{"compound": "h-BN", "system": "pressurized to 1.5 GPa", "measured": "BN (hexagonal (layered), P63/mmc): smallest direct gap 6.42 eV (film, 300 K, photocurrent excitation spectroscopy)", "method": "GW (G₀W₀@PBEsol)", "computed Eg (direct) [eV]": 4.919}
{"compound": "Al3BiAsSb", "space_group": "P3m1", "method": "DFT (PBEsol)", "ΔHf [eV/atom]": -0.10}
{"compound": "indium aluminum antimonide (In6AlSb7)", "space_group": "R3", "system": "(0001)-plane biaxial strain: -3.6%, cell clamped out of plane", "method": "PET-OMat-S (machine-learned potential)", "E_strain [meV per atom]": 29.22, "⟨σ∥⟩ (tension positive) [GPa]": -3.957}
{"compound": "Pt1 S2 Se2 Sn1", "space_group": "P-3m1", "method": "PBE+D3(BJ)", "ΔHf [eV/atom]": -0.38}
{"compound": "B2 IrAl", "space_group": "Pm-3m", "method": "DFT (r2SCAN)", "Poisson's ratio (Hill)": 0.310, "longitudinal wave speed cL in a polycrystal [km s⁻¹]": 5.441, "polycrystalline transverse sound velocity [km s⁻¹]": 2.855, "θD from the mean sound velocity [K]": 400.1}
{"compound": "Cd2SSe", "space_group": "R3m", "system": "+1.8% shear strain between [11-20] and [0001]", "method": "Stillinger-Weber (force field)", "E_strain [meV per atom]": 0.888, "shear stress [GPa]": 0.605}
{"compound": "In3PAs2", "space_group": "C2", "system": "C2 order with 56% unlike pairs", "method": "DFT (r2SCAN)", "cell volume per atom [Å³/atom]": 27.5}
{"compound": "Ge1 Si1 Ta1 Ti1", "space_group": "Pmm2", "method": "PET-OMat-S (machine-learned potential)", "remark": "without LO-TO splitting", "highest-frequency Γ mode without LO–TO splitting [cm^-1]": 399}